Simulation summary

We ran PBEsol on ruthenium (at 1.5 GPa) and found that its unit-cell parameter a is 2.685 Å, its unit-cell parameter c is 4.243 Å, its density is 12.67 g/cm^3, its average nearest-neighbor distance ⟨dNN⟩ is 2.628 Å, its smallest first-neighbour distance of ruthenium is 2.628 Å and its distance from Ru to its farthest first-shell neighbor is 2.685 Å. Experimentally, Ru (P63/mmc) at ambient pressure has a = 2.704, c = 4.278 Å (powder, X-ray diffraction). Experimentally, Ru (hcp, P63/mmc) at ambient pressure has a density of 12.1 g/cm³.